DFT results

Task: estimate the MACE-MPA-0 (machine-learned potential) result for La2ScAlO6 (#87) (uniaxial [100] strain of +2%).
Answer: average volume per atom 12.3 Å^3/atom

Q: What does PET-OMat-S+D3(BJ) (machine-learned potential) give for B2AsSb (#156)?
A: The average volume per atom is 15.8 Å^3/atom.

Q: What does MACE-MPA-0 (machine-learned potential) give for In3PAsBi (Pm)?
A: The average volume per atom is 31.8 Å^3/atom.

Task: estimate the PBEsol result for In4PAs2Sb (#25) ((001) in-plane biaxial strain of +1.2%).
Answer: average volume per atom 29.3 Å^3/atom

Q: What does r2SCAN give for TiGe (#216)?
A: The average volume per atom is 24.6 Å^3/atom.

Task: estimate the PET-OMat-S (machine-learned potential) result for CuPt-ordered GaAlAs2 (R3m) (-3% uniaxial strain along [1-100]).
Answer: average volume per atom 23.3 Å^3/atom

Q: What does r2SCAN give for Cd3Zn3S5Se (P3m1)?
A: The average volume per atom is 23.0 Å^3/atom.

Task: estimate the PBE result for Ta3TiC4 (Pmmm) (+1.5% uniaxial strain along [010]).
Answer: average volume per atom 11.1 Å^3/atom

Q: What does SevenNet-l3i5 (machine-learned potential) give for Lu2NAs (P3m1) (remark: doubtful: it relaxed to a cell whose proportions differ from the given one's by over 8%)?
A: The average volume per atom is 22.3 Å^3/atom.

Q: What does PET-MAD-S 1.6 (machine-learned potential) give for HfGeN2 (#12)?
A: The average volume per atom is 13.3 Å^3/atom.

Q: What does PET-OMAD-S (machine-learned potential) give for ordered Hf0.25Ti0.75Si (#47)?
A: The average volume per atom is 14.9 Å^3/atom.

Task: estimate the PET-OMAD-S (machine-learned potential) result for Sn3Sb2Te6 (#12).
Answer: average volume per atom 31.6 Å^3/atom

Experimentally, unstrained CsI (Pm-3m) has a volume of 47.62 Å³/atom (diffraction).
Task: estimate the PBE+D3(BJ) result for B1 CsI ((001) in-plane biaxial strain of +3%).
Answer: average volume per atom 60.4 Å^3/atom

Q: What does MACE-MPA-0 (machine-learned potential) give for ordered Sn0.5Si0.5O2 (#3) ((100) in-plane biaxial strain of -1.2%)?
A: The average volume per atom is 14.5 Å^3/atom.

Task: estimate the PBEsol+D3(BJ) result for ZnSiN2 (P-6m2).
Answer: average volume per atom 11.1 Å^3/atom

Task: estimate the EAM (force field) result for FeCo2Ni (#187).
Answer: average volume per atom 11.1 Å^3/atom

In the lab, unstrained YNi2Si2 (I4/mmm) shows a volume of 14.97 Å³/atom (diffraction).
Task: estimate the PET-OMat-S (machine-learned potential) result for YNi2Si2 (I4/mmm) (+0.8% uniaxial strain along [100]).
Answer: average volume per atom 15.0 Å^3/atom

Q: What does PBEsol give for Ta3Nb3Ga4 (Amm2)?
A: The average volume per atom is 16.4 Å^3/atom.

Q: What does PBEsol give for CoCu3 (Cmmm) (-1.5% biaxial strain in the (001) plane)?
A: The average volume per atom is 10.9 Å^3/atom.

Task: estimate the rigid-ion Morse (force field) result for TiGeO4 (Cmmm).
Answer: average volume per atom 9.9 Å^3/atom

Task: estimate the PET-OMAD-S (machine-learned potential) result for Si3GeSn2 (#44) (uniaxial [001] strain of -1.6%).
Answer: average volume per atom 24.6 Å^3/atom

Experiment gives CsLaNb2O7 (P4/mmm) a volume of 15.49 Å³/atom (296 K, diffraction).
Task: estimate the PBEsol result for Dion–Jacobson layered perovskite CsLaNb2O7.
Answer: average volume per atom 15.4 Å^3/atom

Q: What does r2SCAN give for Ni3SSe2 (Cmcm)?
A: The average volume per atom is 17.0 Å^3/atom.

Experiment gives Mg2Pb (Fm-3m) at ambient pressure a volume of 26.62 Å³/atom (diffraction).
Q: What does SevenNet-0 (machine-learned potential) give for Mg2Pb (#225) (at 4 gigapascals)?
A: The average volume per atom is 25.0 Å^3/atom.

Q: What does PBE give for ordered Zn0.5Cd0.5Se (#156) ((0001) in-plane biaxial strain of +1.2%)?
A: The average volume per atom is 26.9 Å^3/atom.

Task: estimate the rVV10 result for Ge4SSe2Te (Pm) (Pm order with 44% unlike pairs).
Answer: average volume per atom 25.7 Å^3/atom

Experimentally, unstrained InSb (F-43m) has a volume of 33.85 Å³/atom (diffraction).
Task: estimate the LDA result for zinc blende InSb (uniaxial [111] strain of -1.6%).
Answer: average volume per atom 33.7 Å^3/atom

Task: estimate the r2SCAN result for AgCuAl6 (#187) (at 2.5 gigapascals).
Answer: average volume per atom 16.2 Å^3/atom

As measured, unstrained Ba3Mn2O8 (R-3m) has a volume of 15.53 Å³/atom (295 K, diffraction).
Task: estimate the PBEsol result for Ba3Mn2O8 (#166) (uniaxial [0001] strain of +1.5%).
Answer: average volume per atom 15.2 Å^3/atom

Task: estimate the LDA result for AuGaC2O6 (#148).
Answer: average volume per atom 10.3 Å^3/atom

Q: What does PBE+U give for TlGe3VO9 (#188)?
A: The average volume per atom is 15.3 Å^3/atom.

Task: estimate the PBE+U result for BaInCoO4 (#19).
Answer: average volume per atom 17.6 Å^3/atom